ScSb3Se2Te4, sheet by LDA (remark: doubtful) -> electron affinity (EA) 4.36 eV
hexagonal lanthanum chloride (P63/m, hexagonal), at 2 GPa by PBE0@PBE -> theoretical Eg^dir 7.492 eV; vs experimental value: LaCl3 (P63/m) at ambient pressure: optical gap = 6.53 eV (10 K, luminescence excitation spectrum)
FeRhGe (P-62m) by WC -> theoretical VBM–CBM gap 0.00 eV
rhombohedral FeNi5O8 (R-3m, rhombohedral) by r2SCAN -> net spin moment 0.29 μ_B/atom
monoclinic Si5GeN8 (Pm, monoclinic), +3% biaxial strain in the (001) plane by PBE+D3 -> theoretical VBM–CBM gap 3.36 eV
orthorhombic Li2Ag2Sn2Sb3As (Fmm2, orthorhombic) by PBE -> cell length a 9.257 Å, length of lattice vector b 9.419 Å, unit-cell edge length c 12.48 Å, ρ 5.537 g cm⁻³, average nearest-neighbor distance 2.719 Å
tetragonal In2PAs (P-4m2, tetragonal), +0.75% biaxial strain in the (001) plane by PBEsol -> lowest zone-centre optic mode frequency (negative when imaginary) 56.71 cm-1
HfSn3O8 (P2) by SevenNet-0 (machine-learned potential) -> E_form -2.14 eV/atom
triclinic cesium strontium chloride (P1, triclinic), +2.25% shear strain between [100] and [010] by HSE06@PBE -> theoretical Eg^dir 6.428 eV
wurtzite boron phosphide (P63mc, hexagonal) by WC -> lowest zone-centre optic mode frequency (negative when imaginary) 207.5 cm-1
tetragonal RbGaF4 (I-4m2, tetragonal) by PET-MAD-S 1.6 (machine-learned potential) -> mean atomic volume 17.4 Å^3/atom
tetragonal BaPbSr2Hf4O12 (I4/mmm, tetragonal), at 10 GPa by PBE -> (V − V0)/V0 -5.404 %